First-principles data

With PBE, we obtain for Mo1 O7 Se1 Zn2 [P2₁, no. 4] a lattice constant a of 5.186 Å, a unit cell dimension b of 8.709 Å, a unit cell dimension c of 7.412 Å and a unit-cell angle β of 99.00 degrees. With LDA, we obtain for the strontium oxide SrO₂ [I4/mmm, no. 139] a lattice constant a of 3.475 Å and a unit cell dimension c of 6.463 Å. Experimentally, it has a = 3.57, c = 6.63 Å (tetragonal, X-ray diffraction). With vdW-DF-cx, we obtain for A15 Cr₃Si a lattice constant a of 4.475 Å. In experiments on Cr3Si (Pm-3n), a = 4.558 Å (cubic). With PBEsol, we obtain for CsCl-type TmCd a lattice constant a of 3.632 Å. Measurements on it find a = 3.663 Å (CsCl type, 298 K). With r²SCAN0, we obtain for CoSb2O6 [P42/mnm] a lattice constant a of 4.634 Å and a unit cell dimension c of 9.231 Å. Measurements on it find a = 4.649, c = 9.276 Å (trirutile). With r²SCAN+rVV10, we obtain for the thallium mercury telluride Tl₂Hg₃Te₄ [C2/c, no. 15] a lattice constant a of 12.718 Å, a unit cell dimension b of 7.432 Å, a unit cell dimension c of 13.809 Å and a unit-cell angle β of 117.38 degrees. Calculations on B1 HoN with rVV10 yield a lattice constant a of 4.910 Å. In the lab, it shows a = 4.874 Å (NaCl type). With BLYP, we obtain for L12 FePd₃ a lattice constant a of 3.965 Å. When FePd3 (Pm-3m) is measured, a = 3.851 Å (cP4, L1_2 type). Calculations on PbB4O7 [Pmn21] with optB88-vdW yield a lattice constant a of 10.900 Å, a unit cell dimension b of 4.481 Å and a unit cell dimension c of 4.273 Å. As measured, PbB4O7 (Pmn21) has a = 10.86, b = 4.463, c = 4.251 Å (293 K, diffraction, on the paper's own axes). Calculations on Cu1 O4 S1 [Pnma, no. 62] with r2SCAN yield a lattice constant a of 8.379 Å, a unit cell dimension b of 6.665 Å and a unit cell dimension c of 4.879 Å. In experiments on Cu1 O4 S1 (Pnma), a = 8.409, b = 6.709, c = 4.833 Å (crystal structure refinement, on the paper's own axes). Calculations on Li₂SO₄·H₂O [P2₁, no. 4] with optB86b-vdW yield a lattice constant a of 5.466 Å, a unit cell dimension b of 4.819 Å, a unit cell dimension c of 8.153 Å and a unit-cell angle β of 107.04 degrees. In the lab, it shows a = 5.448, b = 4.834, c = 8.141 Å (single crystal, 90 K, single-crystal X-ray diffraction, on the paper's own axes). With revPBE, we obtain for Ge1 O3 Sr1 [Pm3̄m, no. 221] a lattice constant a of 3.881 Å.